Calculated properties

yellow-phase RbSnI₃ (space group Pnma, orthorhombic) / r2SCAN+rVV10 / formation energy -1.0 eV/atom
NHCl₄ (space group P2₁/m, monoclinic) / r2SCAN+D4 / formation energy 0.0 eV/atom
delafossite AgCoO₂ (space group R3̄m, rhombohedral) / TASK / calculated TASK lowest direct band gap minus fundamental band gap 0.19 eV
BaU₂S₄ (space group I4̄2d, tetragonal) / PBE / density ρ 7.64 g/cm3 / energy above the convex hull of competing phases 151 meV/atom / cohesive energy Ec 5.33 eV/atom / electronic DOS g(EF) 1.47 per eV per atom
GaSbO3 (space group R-3) / r2SCAN+rVV10 / density ρ 5.43 g/cm3 / energy above the convex hull of competing phases 23 meV/atom / cohesive energy Ec 4.65 eV/atom
MnTi₃N₃ (space group P4/mmm, tetragonal) / r2SCAN / net magnetic moment μ 0.0 Bohr magnetons per atom
MgSiF₆ (space group P3̄1c, trigonal) / GW (G₀W₀@r2SCAN) / calculated electronic band gap 13.6 eV
Ni₈H (space group Fm3̄m, cubic), transition: Curie / PBE linear response / Weiss constant θ from linear-response Jij 464 K / magnon band width W_mag (linear-response method) 679 meV
half-Heusler VFeSb / PBE / average volume per atom 16 Å3/atom
Si₂O₃Br₂ (space group I2₁3, cubic) / DD-r2SCANH with spin-orbit coupling / DD-r2SCANH minimum direct gap minus fundamental gap 0.12 eV
ScFe4Ga8 (space group I4/mmm) / r2SCAN / average volume per atom 14 Å3/atom
ZnC₂O₄ (space group P2₁/c, monoclinic) / r2SCAN / average volume per atom 10 Å3/atom
Ca₂ScSi₂ (space group P4/mbm, tetragonal) / r2SCAN / calculated electronic band gap 0.0 eV
Mg₂ZnN₂ (space group R3̄m, rhombohedral) / r2SCAN / calculated direct gap Eg^dir 2.19 eV
ScSbO₄ (space group I4̄m2, tetragonal) / r2SCAN / density ρ 4.80 g/cm3 / energy above the convex hull of competing phases 46 meV/atom / cohesive energy Ec 5.50 eV/atom
Tl2CuNbS4 (space group Fddd) / r2SCAN+rVV10 / relative mass taken up as O₂ in the first step 2.5 %
hexagonal LiSrPO₄ / HSE06 / formation energy -2.8 eV/atom
Zr₅SnBi₂ (space group C2/m, monoclinic) / PBE / formation energy -0.4 eV/atom
Cs₂BaI₄ (space group Imma, orthorhombic), spin polarization neglected / PBE / formation energy -1.7 eV/atom
W₅Mn₂B₁₃ (space group P6̄m2, hexagonal) / r2SCAN / calculated electronic band gap 0.0 eV
Cs2Au4Si (space group F-43m) / PBE / density ρ 8.27 g/cm3 / cohesive energy Ec 3.01 eV/atom / electronic DOS g(EF) 0.14 per eV per atom
paradamite (Zn₂(AsO₄)(OH)) / r2SCAN+rVV10 / average volume per atom 11 Å3/atom; vs observed: volume = 11.64 Å³/atom (diffraction)
Na₄Mn₃Si₂O₉ (space group Cm, monoclinic) / r2SCAN+U / density ρ 3.27 g/cm3 / energy above the convex hull of competing phases 46 meV/atom
Fr₂NaLaCl₆ (space group R3, rhombohedral) / r2SCAN0 / formation energy -2.5 eV/atom
CeRu₂Zn₅ (space group Immm, orthorhombic) / r2SCAN / average volume per atom 17 Å3/atom
LaPtGe (space group I41md) / PBE / net magnetic moment μ 0.0 Bohr magnetons per atom
Ti₅VGa₂ (space group Pm, monoclinic) / PBEsol / formation energy -0.3 eV/atom
CeNiBC (space group P4/nmm, tetragonal) / the free ion's multiplets / effective paramagnetic moment μ_eff of the isolated f-electron ion at 300 K 2.6 μ_B
LiBaBi (space group P6₃/mmc, hexagonal) / PBE / formation energy -0.9 eV/atom
CsGaCl₄ (space group P4/nbm, tetragonal) / PBE / average volume per atom 51 Å3/atom; vs observed: CsGaCl4 (Pnma): volume = 32.73 Å³/atom (diffraction)
PdClF (space group Pmn2₁, orthorhombic) / r2SCAN / maximum local magnetic moment 1.12 μ_B / volume magnetization μ0M 0.00 T / FM stabilisation energy against the most favourable competing order -148 meV per magnetic atom
YPt₂ (space group Fd3̄m, cubic) / r2SCAN / density ρ 14.23 g/cm3 / cohesive energy Ec 6.33 eV/atom / electronic DOS g(EF) 0.45 per eV per atom